Simulation summary

crystal, symmetry, system, method, remark, result, experimental value
ScGe2InSe5, No. 156, -, hybrid DFT (HSE06), -, computed band gap 0.00 eV, -
TaNbGe3As, No. 8, -, SOGGA, -, E_form -0.21 eV/atom, -
Nb2Cu, I4/mcm, -, SevenNet-0 (machine-learned potential), -, V/N 16.2 Å³ per atom, -
Y-Zn-Al-Ga compound Y6Zn3AlGa2, No. 71, -, DFT (r2SCAN), -, V/N 22.8 Å³ per atom, -
ordered Hg0.25Cd0.75S0.25Te0.75, No. 160, -, hybrid DFT (HSE06), -, computed direct band gap 0.615 eV; harmonic mean of the directional hole effective masses 0.172 m₀, -
BaMgSF2, No. 99, -, DFT (PBEsol), -, electron effective mass m* 0.46 m₀, -
Rb2KTlCl4 (rubidium potassium thallium chloride), No. 10, -, MACE-MPA-0 (machine-learned potential), without LO-TO splitting, maximum zone-center phonon frequency (no LO-TO splitting) 145 cm-1, -
ordered Hg0.2Zn0.8Te0.6S0.4, No. 1, -, DFT (r2SCAN), -, harmonic mean of the directional hole effective masses 0.271 m₀; polycrystalline shear modulus in the Voigt-Reuss-Hill approximation 25.39 GPa; VRH-averaged elastic modulus E 66.18 GPa; maximum zone-centre vibrational frequency of the computational cell 292.5 cm-1; mixing energy relative to HgZn4S5 and HgZn4Te5 in the I-4 structure 29.72 meV/atom; ν (Hill average) 0.303, -
Ta-Mo compound Ta3Mo5, No. 99, -, DFT (PBEsol), without LO-TO splitting, maximum zone-center phonon frequency (no LO-TO splitting) 273 cm-1, -
NiAs-type TiSe, P63/mmc, -2% biaxial strain in the (11-20) plane, rVV10, doubtful, mean magnitude of the group velocity on the Fermi surface 2.218 10⁵ m/s, -
FeB-type titanium monosilicide, -, -, optB88-vdW, -, "near-Fermi-level density of states (DOS, window half-width ≈ 0.2 eV) 0.318 states/eV per atom", -
ZrC, P6/mmm, -, LAK, -, "near-Fermi-level density of states (DOS, window half-width ≈ 0.2 eV) 0.412 states/eV per atom", -
Mo-Cu-Al compound MoCuAl2, No. 123, -, DFT (r2SCAN), -, net spin moment 0.16 μB per atom, -
Mg5SSe4, Immm, -, PBEsol+D3(BJ), -, harmonic mean of the directional hole effective masses 0.572 m₀, -
HfTiGe2O8, I-4, on the lattice of HfZrGe2O8, PBEsol+DMFT, -, largest screened d-shell local moment in the paramagnetic phase 0.029 μ_B; largest instantaneous d-shell magnetic moment 1.143 μ_B, -
Hf-Zr-Mo-Co compound HfZrMoCo, No. 99, -, MACE-MPA-0 (machine-learned potential), -, E_form -0.20 eV/atom, -
Ba2IrPdO6 (barium iridium palladium oxide), No. 225, -, DFT (PBEsol), not the ground state; doubtful, polycrystalline longitudinal elastic wave velocity vl 4.879 km s⁻¹; polycrystalline transverse sound velocity 2.328 km s⁻¹; θD from elastic constants 328.0 K, -
ordered Mg0.2Hg0.8Se0.6Te0.4, No. 160, -, rVV10, doubtful: it includes the strain energy of another functional's geometry, E_form -0.26 eV/atom, -
La2InSbTe6, No. 8, -, DFT (r2SCAN), doubtful: it includes the strain energy of another functional's geometry, E_form -0.98 eV/atom, -
Ti2MoTe6 (titanium molybdenum telluride), No. 12, -, r2SCAN+rVV10, -, V/N 26.9 Å³ per atom, -
ordered Pb2Te2Se0.5S0.5, No. 10, -, DFT-LDA, -, computed band gap 0.00 eV, -
Ta-Fe-Ni-Al compound TaFeNiAl, No. 119, -, HISS, -, "near-Fermi-level density of states (DOS, window half-width ≈ 0.4 eV) 0.150 states/eV per atom; spin polarisation near the Fermi level 82.77 %; largest single-site spin moment (m_max) 1.709 μ_B", -
D022 titanium trialuminide, -, -, DFT (PBEsol), -, V/N 15.6 Å³ per atom, -
CaYB4 (calcium yttrium boride), No. 191, -, hybrid DFT (HSE06), -, E_form -0.37 eV/atom, -
ordered Cd0.25Zn0.75Te0.25S0.25Se0.5, No. 38, -, DFT (r2SCAN), -, electron effective mass m* 0.13 m₀, -
Ta2O5 (tantalum pentoxide), No. 59, "+3% uniaxial strain along [010], other dimensions held", DFT (PBEsol), -, energy difference ΔE with respect to the unstrained lattice 13.47 meV/atom; tension-positive uniaxial stress 10.22 GPa, -
MnTaGaC (manganese tantalum gallium carbide), No. 164, -, rev-vdW-DF2, -, "near-Fermi-level density of states (DOS, window half-width ≈ 0.2 eV) 0.387 states/eV per atom; spin polarisation near the Fermi level -33.02 %; largest single-site spin moment (m_max) 2.271 μ_B", -
KCaI2Br, No. 63, -, vdW-DF-C09, -, harmonic mean of the directional hole effective masses 0.956 m₀; maximum zone-centre vibrational frequency of the computational cell 211.3 cm-1; mixing energy relative to KCaBr3 and KCaI3 in the Cmcm structure -3.182 meV/atom, -
SrMgBiH (strontium magnesium bismuth hydride), No. 129, -, hybrid DFT (HSE06), -, electron effective mass m* 0.32 m₀, -
ordered Cd0.5Zn0.5O, No. 115, -, DFT (PBEsol), -, softest optical mode frequency at q = 0 (negative if unstable) 93.24 cm-1; average κL at 300 K 16.81 W m-1 K-1; κph(300 K) perpendicular to the c axis 18.89 W m-1 K-1; average lattice thermal conductivity of the isotopically pure crystal at 300 K 17.72 W m-1 K-1, -
Cs3Ta2NbO9 (cesium tantalum niobium oxide), No. 65, -, DFT (r2SCAN), -, V/N 13.9 Å³ per atom, -
Mn-Co compound MnCo3, No. 166, -, DFT (PBEsol), doubtful, C12 148.5 GPa; C13 76.48 GPa; C33 472.6 GPa; C44 121.6 GPa; largest single-site spin moment (m_max) 1.482 μ_B; ν (Hill average) 0.247, "Co0.75Mn0.25 (alloy, Fm-3m): ordered moment 0.6 μB (for Co, average moment)"